Calculated properties

Within r2SCAN, Pd13Ga2 (space group C2/m) is found to have an E_f of -0.26 eV per atom.
Within a learned potential, on slabs that it relaxed and DFT didn't, Zr2NbC2 (space group C2/m) is found to have an average surface energy of the equilibrium crystal shape from slabs relaxed with a machine-learned potential rather than DFT of 2.43 J/m², a relative area of the predominant {hkl} family on the equilibrium crystal shape (ECS), from MLIP-optimized slabs without DFT reoptimization of 27 %, a flatness of the Wulff polyhedron based on surface slabs relaxed only with a machine-learned force field of 1.026, an equilibrium morphology elongation (slabs optimised with an ML potential, not with DFT) of 1.1 and a Wulff shape sphericity (MLIP-relaxed slabs, no DFT relaxation) of 0.89.
Within revTPSS, ScHf2N3 (space group P-3m1) is found to have a cell volume per atom of 11.5 Å^3/atom.
Within HSE06, BaTaO2N (BTON) (space group P4/mmm) is found to have a calculated VBM–CBM gap of 1.54 eV. As measured, BaTaO2N (cubic perovskite, Pm-3m) has a band gap of 1.8 eV (powder, diffuse reflectance).
Within r2SCAN, the Sr2GeS4(011) surface (space group P2_1/m) is found to have a surface energy per unit area of 0.32 J/m².
Within r2SCAN+rVV10, NaFePO4 (sodium iron(II) phosphate) (space group Pnma) is found to have a cell volume per atom of 10.9 Å^3/atom. Experimentally, it has a volume of 11.12 Å³/atom (diffraction).
PbAu3O6 (space group R-3) was studied in r2SCAN, where its mass per unit volume equals 10.33 g cm⁻³, its energy relative to the most stable decomposition products equals 119 meV per atom and its cohesive energy Ec equals 3.35 eV per atom.
Within r2SCAN, the He interstitial in TiP (titanium(III) phosphide) (space group P6_3/mmc) is found to have an E_bind (single He interstitial) of -2.97 eV, a volume change on inserting one He atom of 7.0 Å³ and a change in the cell's net magnetic moment due to a single helium interstitial of 0.00 Bohr magnetons.
GdPdBi (space group F-43m) was studied in r2SCAN, where its E_f equals -1.02 eV per atom.
Hg3BeTe4 (space group I-42m) was studied in HSE06+D3, where its calculated direct band gap equals 1.02 eV, its calculated band gap including spin-orbit coupling equals 0.71 eV, its mass per unit volume equals 7.81 g cm⁻³ and its energy relative to the most stable decomposition products equals 12 meV per atom.
Within vdW-DF3-opt2, As2TeSe6 (space group C2/m) is found to have a calculated VBM–CBM gap of 0.00 eV.
Within r2SCAN, Cu9Si2O8(NO3) (space group P1) is found to have a net spin moment of 0.00 μB per atom.